First-principles data

Cu2Al2TeS3 in C2 by r2SCAN+rVV10 => ρ_calc 4.17 g cm⁻³, decomposition energy (negative if stable) 45 meV atom⁻¹, E_coh 4.22 eV per atom
ZrTi2N in Cmmm, (021) surface by r²SCAN => surface formation energy 2.26 J/m^2
Sc4Ti3O12 in P-1, (01-2) face by r²SCAN => ionisation potential from a semi-local functional 7.07 eV, electron affinity at the semilocal level 3.86 eV
rhombohedral LaOF in R-3m by TASK => computed TASK lowest direct band gap minus fundamental band gap 0.00 eV
TiCu3Zn in Cmcm by r²SCAN => enthalpy of formation -0.13 eV per atom
LaRh3 in P63/mmc, (10-10) face by r²SCAN => surface formation energy 1.66 J/m^2
beta-TaON in P21/c by r2SCANh => enthalpy of formation -2.20 eV per atom
Ca3YPt4 in I4/mmm, (314) face by r²SCAN => vacuum work function 2.90 eV
LiBiSi2O6 in C2/c by r²SCAN => average volume per atom 11.7 Å³ per atom
Ca2Rh4PtB4 in Fmmm by r²SCAN => magnetization M 0.00 Bohr magnetons per atom
CuCd2AlSeS3 in Cm, neutral vacancy on the Cu sublattice (V_Cu) by r²SCAN => change in total cell magnetization due to one vacancy 1 Bohr magnetons
BaIn2 in Imma, (121) surface by r²SCAN => vacuum work function 3.15 eV
Ag2BeGeSe4 in I-4 by r²SCAN => minimum anti-site pair energy 0.85 eV
LaCu2Ge2 in I4/mmm, (100) face by RPBE (remark: on (100), next to Cu, Ge and La) => dissociative adsorption barrier of gas-phase N2 (RPBE) 1.23 eV, activation barrier Ea for N2(ads) dissociation calculated with the RPBE functional 1.51 eV, DFT-RPBE transition state energy for dissociative chemisorption of N2 1.23 eV, dissociative chemisorption energy of N2 with fragments on neighbouring sites at the RPBE level 0.45 eV
r-BS in R-3m by rev-vdW-DF2 => average volume per atom 13.7 Å³ per atom
LuYO2F2 in R3m by r²SCAN => magnetization M 0.00 Bohr magnetons per atom
scheelite strontium tungstate in I41/a, element: Cu by the filling of voids (a learned potential's choice of filling) => copper uptake in atoms per formula unit 2
Bi2Te2S in Pnma by HSE => computed minimum direct band gap 0.95 eV, computed band gap including spin-orbit coupling 0.25 eV [measured: Bi2Te2S (R-3m): band gap = 0.22 eV (polycrystal, from the Seebeck coefficient against temperature)]
Pt2Au in P-3m1, (0001) surface by RPBE => surface formation energy 0.93 J/m^2
B16As8P7N in I-4, (100) face by r²SCAN => surface formation energy 1.67 J/m^2
bilayer Ruddlesden–Popper La3Ni2O7 in Cmcm by a learned potential, on slabs that it relaxed and DFT didn't => ⟨γ⟩_Wulff (MLIP-relaxed slabs, not DFT-relaxed) 1.42 J/m^2, fractional contribution of the dominant facet family to the Wulff surface area, using MLFF-relaxed rather than DFT-relaxed slabs 35 %, equilibrium morphology flatness from MLFF-optimised slabs without DFT re-optimisation 1.01, Wulff shape elongation (MLIP-relaxed slabs, no DFT relaxation) 1.05, ECS sphericity from MLFF-relaxed slabs without DFT relaxation 0.96
Ca11Al14O32 in C2, Cu dopant on an Al site (Cu_Al) by the study of a defect (r2SCAN, against HSE06's band edges) => defect formation energy at mid-gap under the most favorable growth conditions 2.07 eV
monoclinic Cu2SiS3, Ga dopant on a Si site (Ga_Si) by r2SCAN, against HSE06's band edges => acceptor ionization energy ΔEA from the valence band edge 0.15 eV, ionisation energy of the defect's deepest level with respect to the closer band edge 0.15 eV
RbPrZnSe3 in Cmcm by r²SCAN => enthalpy of formation -1.61 eV per atom